Simulation summary

We ran r2SCAN on the (11-21) face of LuPdAl (space group No. 189) and found that its adsorption energy of F by r2SCAN is -2.656 eV.
When Hf2GaO (space group No. 194) is calculated with r2SCAN, the volume is 15.2 Å³/atom.
We ran r²SCAN+rVV10 on stannite Cu2HgSnS4 and found that its net magnetic moment is 0.00 μB/atom.
We ran r²SCAN+rVV10 on Sb8Te9 (space group No. 166) and found that its volume is 32.7 Å³/atom. As measured, it has a volume of 31.85 Å³/atom (293 K, diffraction).
We ran r²SCAN+rVV10 on Sc3BiO (space group No. 221) and found that its density is 6.64 g/cm³, its energy above competing phases is 239 meV/atom, its cohesive energy is 5.08 eV/atom and its states at Fermi level is 1.05 per eV per atom.
We ran r2SCAN on Sr3NiPtO6 (space group No. 167) and found that its density is 6.86 g/cm³, its energy above competing phases is -3 meV/atom and its cohesive energy is 5.12 eV/atom.
We ran r2SCAN on the (221) face of Sc5Ir4Si10 (space group No. 127) and found that its surface energy is 1.61 J/m2.
We ran r²SCAN, against HSE06's band edges on an oxygen-for-nitrogen substitution in pyrite-type SiN2 and found that its defect's donor level, below the conduction-band bottom is 5.02 eV, its depth of O's deepest level is 2.59 eV and its defect's acceptor level, above the valence-band top is 2.59 eV.
When C14 TbOs2 is calculated with r2SCAN, the formation energy is -0.34 eV/atom.
When Sr3ZrO5 (space group I4/mcm) is calculated with r²SCAN+rVV10, the formation energy is -3.16 eV/atom.
When ordered Cd0.75Zn0.25Se0.0625S0.9375 (space group No. 160) is calculated with r²SCANh, the calculated band gap with spin-orbit coupling is 2.25 eV, the density is 4.71 g/cm³ and the energy above competing phases is 16 meV/atom.
We ran HSE06 on InGa2N3 (space group No. 36) and found that its calculated least direct gap is 2.19 eV, its calculated band gap with spin-orbit coupling is 2.19 eV, its density is 6.52 g/cm³ and its energy above competing phases is 38 meV/atom.
We ran the Bethe-Salpeter equation (on r²SCAN's bands) on CaTi2SnO6 (space group Amm2) and found that its binding energy of the lowest singlet exciton by the Bethe-Salpeter equation is 0.385 eV, its height of the first bright exciton above the lowest singlet is 216 meV, its separation of the lowest singlet from the first that isn't dark is 216 meV, its total oscillator strength of the first bright exciton is 0.16 per nm³, its best-polarised oscillator strength of the first bright exciton is 0.5 per nm³ and its height of the lowest singlet exciton above the lowest triplet is 3.9 meV.
We ran r2SCAN on the boron interstitial in modified spinel Mg2SiO4 (remark: with the framework broken) and found that its binding energy of one added B atom is -5.16 eV.
We ran r2SCAN on TaMoO5 (space group No. 15) and found that its volume is 12.1 Å³/atom.
We ran r2SCAN on Y4IrCu3 (space group No. 25) and found that its formation energy is -0.43 eV/atom.
When Sr2CoN2 (space group No. 139) is calculated with r2SCAN, the net magnetic moment is 0.00 μB/atom.
When InGaTe (space group No. 156) is calculated with r²SCAN+rVV10, the bulk modulus is 35 GPa.
We ran r2SCAN on Ge2SiO6 (space group Ibam) and found that its volume is 15.1 Å³/atom.
We ran r²SCAN+U on Co8SbO4(PO4)3F4 (space group No. 1) and found that its bulk modulus is 123 GPa.
When Pr2InGe2 (space group No. 127) is calculated with r2SCAN, the shear modulus is 37 GPa and the Young's modulus is 94 GPa.
When the (11-21) face of Zr3Ru3Ge2B (space group No. 189) is calculated with r2SCAN (remark: on the RuB side of (11−21), with the saddle 0.67 eV below the gas), the barrier to splitting gaseous H2O in r2SCAN is 0.00 eV.
When Sr2CdWO6 (space group P21/c) is calculated with r2SCAN, the density is 6.90 g/cm³, the energy above competing phases is -6 meV/atom and the cohesive energy is 5.60 eV/atom.
When NiZn6 (space group No. 63) is calculated with r2SCAN, the net magnetic moment is 0.00 μB/atom.